Calculations on Sn2SiGeO8 in Immm with GGA-PBE yield an average volume per atom of 10.8 A^3/atom.
With PET-OMat-S (machine-learned potential), we obtain for Ga2AlAs2Sb in Cm an average volume per atom of 25.7 A^3/atom.
Measurements on In2O3 (R-3c) find a volume of 12.61 Å³/atom (diffraction). Calculations on corundum-type In2O3 in R-3c with GGA-PBEsol yield an average volume per atom of 12.7 A^3/atom.
Measurements on Si (Fd-3m) find a volume of 20.02 Å³/atom (298 K, diffraction). With GFN1-xTB (tight binding), we obtain for ST12 Si an average volume per atom of 20.2 A^3/atom.
With GGA-PBE, we obtain for Li7AgAuN3 in R3m an average volume per atom of 11.8 A^3/atom.
Calculations on VMoCoNi3 in C2 with PET-OMat-S (machine-learned potential) yield an average volume per atom of 11.8 A^3/atom.
With MACE-MPA-0 (machine-learned potential), we obtain for Ta3AlCN3 in Pmm2 an average volume per atom of 10.6 A^3/atom.
With LDA, we obtain for Bi4Se3Te3 in P2/m an average volume per atom of 30.7 A^3/atom.
With TPSS, we obtain for Y4Hf2TiSnO14 in C2/m an average volume per atom of 12.7 A^3/atom.
When CuTe (Pmmn) is measured, the volume is 21.37 Å³/atom (diffraction). Calculations on orthorhombic CuTe with LDA yield an average volume per atom of 22.1 A^3/atom.
With GGA-PBE, we obtain for TlTiAsSe5 in P-1 an average volume per atom of 30.9 A^3/atom.
Calculations on TiCo5In2N2 in I4/mmm with GGA-PBEsol yield an average volume per atom of 11.5 A^3/atom.
With GGA-PBEsol, we obtain for Mg2CdZnS4 in Pm an average volume per atom of 22.2 A^3/atom.
With MACE-MPA-0 (machine-learned potential), we obtain for KAgO2 in P21/c an average volume per atom of 16.4 A^3/atom.
With GGA-PBE, we obtain for Cu3Zn in P-6m2 an average volume per atom of 12.4 A^3/atom.
When InBi (P4/nmm) is measured, the volume is 29.88 Å³/atom (diffraction). With GGA-PBE, we obtain for InBi in P4/nmm an average volume per atom of 31.5 A^3/atom.
With GGA-PBE, we obtain for La3LuO6 in Cm an average volume per atom of 15.8 A^3/atom.
With GGA-PBE, we obtain for InGa2Al2Sb5 in Imm2 an average volume per atom of 31.1 A^3/atom.
In experiments on MoCl3 (C2/m), the volume is 22.22 Å³/atom (diffraction). With rev-vdW-DF2, we obtain for α-MoCl3 in C2/m an average volume per atom of 22.1 A^3/atom.
With PBE+D3, we obtain for Cu2SeBr in R3m an average volume per atom of 21.6 A^3/atom.
With GFN1-xTB (tight binding), we obtain for Ge3C in P-4m2 an average volume per atom of 18.3 A^3/atom.
With PET-OMat-S (machine-learned potential), we obtain for In2Ga3AlSb4As2 in Cm an average volume per atom of 30.0 A^3/atom.
Measurements on WN (P-6m2) find a volume of 10.23 Å³/atom (diffraction). Calculations on WN in P63mc with MACE-MPA-0 (machine-learned potential) yield an average volume per atom of 12.0 A^3/atom.
Calculations on MgZnSi2N4 in P2/m with GGA-PBE yield an average volume per atom of 8.7 A^3/atom.
With r²SCAN, we obtain for Ga2SeS in Pmn21 an average volume per atom of 24.4 A^3/atom.
With GGA-PBE, we obtain for AlBNP in P3m1 an average volume per atom of 11.6 A^3/atom.
In the lab, AlAs (F-43m) shows a volume of 22.67 Å³/atom (diffraction). With PET-OMat-S (machine-learned potential), we obtain for rock-salt AlAs in Fm-3m an average volume per atom of 18.7 A^3/atom.
With MACE-MPA-0 (machine-learned potential), we obtain for natisite-type Li2TiGeO5 an average volume per atom of 11.3 A^3/atom.
Calculations on ZnPbNP in P3m1 with SevenNet-l3i5 (machine-learned potential) yield an average volume per atom of 19.5 A^3/atom.
Calculations on ZnGa2Te4 in C2 with PET-MAD-S 1.6 (machine-learned potential) yield an average volume per atom of 30.7 A^3/atom.
With GGA-PBEsol, we obtain for Na2Se3 in Cmc21 an average volume per atom of 23.7 A^3/atom.
Calculations on spinel MnRh2O4 with GGA-PBE (remark: not the ground state) yield an average volume per atom of 11.6 A^3/atom.